Zn3Hg2MgSe6 (space group #8) by PBEsol → mean distance from the Se site to its 4 nearest neighbours 2.536 Å
Mo3S5Se (space group #146) by sX-LDA → calculated band gap 0.92 eV
InB2N3 (space group #176), P = 2 GPa by LDA → mean electron mass 0.26 electron masses
Ta2HfC (space group #65), ordered Cmmm structure with 44% unlike-atom pairs by SevenNet-l3i5 (machine-learned potential) → energy relative to the Cmmm order with 67% unlike pairs 114.1 meV/atom
RhNaS2 (space group #164) by PET-OMat-S (machine-learned potential) (remark: without LO-TO splitting) → top optical phonon 317 cm⁻¹
Sb6TeSe3 (space group Pm), +2.4% biaxial strain in the (100) plane by SOGGA → volume 28.2 Å³ per atom
SrMg2Ti2O7 (space group P1) by LDA → calculated band gap 2.06 eV
MnRbSb (space group #129) by rev-vdW-DF2 → volume 30.1 Å³ per atom [measured: volume = 31.60 Å³/atom (diffraction)]
PtCo2 (space group #63), spin spiral with a rotation angle of 90° by PBEsol → mean distance to the nearest neighbour 2.519 Å
PdFe5Cu2 (space group #44) by SevenNet-0 (machine-learned potential) → volume 12.3 Å³ per atom
Co2Cr (space group #63), +2% biaxial strain in (001), no Poisson relaxation by PBEsol → calculated band gap 0.00 eV
Zr2VSi2 (space group P4/mbm) by r2SCAN → reflectance at 589 nm 49.65 %, refractive index at 589 nm 3.209, extinction coefficient at 589 nm 2.789, refractive index at 193 nm 2.323, extinction coefficient at 193 nm 2.268
SiSn (space group #156) by r2SCAN → volume 27.2 Å³ per atom
Ga2Au2Ni3 (space group #166) by optB88-vdW (remark: doubtful: it includes the strain energy of another functional's geometry) → energy of formation -0.18 eV per atom
Bi2SnHg (space group #225) by MACE-MPA-0 (machine-learned potential) → energy of formation 0.09 eV per atom
InSe (space group C2/m) by HSE06+D3 → lattice constant a 11.52 Å, lattice constant b 4.074 Å, lattice constant c 5.110 Å, density 5.697 g/cm³, mean distance to the nearest neighbour 2.663 Å, β of the conventional cell 109.6 ° [measured: InSe (rhombohedral, R3m): density = 5.53 g/cm³]
orthorhombic VInO4, (001) biaxial strain, ε = +2% by PBEsol (remark: doubtful) → hole mass (harmonic mean over directions) 1.957 m_e
Rh2I5Br (space group #8) by rVV10 → volume 32.3 Å³ per atom
HgNiPt4 (space group #123) by LDA → net moment 0.19 μB per atom
W3Co2Al3 (space group P-62m), -1.2% biaxial strain in the (11-20) plane by HISS → volume 13.9 Å³ per atom
GaAlPt2NiTi (space group #25), ordered Pmm2 structure with 50% unlike-atom pairs by optPBE-vdW (remark: doubtful: it includes the strain energy of another functional's geometry) → energy relative to the Pmm2 order with 0% unlike pairs -4.489 meV/atom
Sc2Co2Ge3 (space group Cmcm) by PET-OMat-S (machine-learned potential) → energy of formation -0.59 eV per atom
GaIn2BN4 (space group #121) by HSE06 → volume 11.5 Å³ per atom
Ni4Zr4Si3Ge (space group #6) by PBEsol → calculated band gap 0.00 eV
InTi4N3 (space group #194) by WC (remark: doubtful: it includes the strain energy of another functional's geometry) → energy of formation -1.56 eV per atom
Ir7Zr (space group #225) by GFN1-xTB (tight binding) → lowest optical phonon at the zone centre (negative if imaginary) 59.77 cm⁻¹
Rh6NdGe4 (space group #187) by SevenNet-0 (machine-learned potential) → elastic constant C44 48.40 GPa, Poisson's ratio (Hill average) 0.387, longitudinal speed of sound in a polycrystal 4.750 km/s, transverse speed of sound in a polycrystal 2.038 km/s, elastic Debye temperature 271.8 K
MoCs3O3H3 (space group #146), ε_[1-100] = +2%, uniaxial by r2SCAN0 (remark: doubtful: the cells may differ in a second way, such as a distortion that only some of them made, so their differences needn't come from the stated change) → calculated smallest direct gap 5.113 eV
Hf2CN4 (space group P-3m1), +2% biaxial strain in the (0001) plane by LDA → volume 12.1 Å³ per atom
BiCu3 (space group #139) by PET-OMat-S (machine-learned potential) → energy of formation 0.25 eV per atom
MoPtPdCu (space group F-43m) by r2SCAN → density of states within about 0.2 eV of the Fermi level 1.054 states/eV per atom, mean Fermi velocity 2.389 10⁵ m/s
NiRuF6 (space group #148), cell parameters taken from FeNiF6 by r2SCAN → density of states within about 0.2 eV of the Fermi level 0.622 states/eV per atom, spin polarisation near the Fermi level -100 %, largest spin moment on one atom 1.756 μB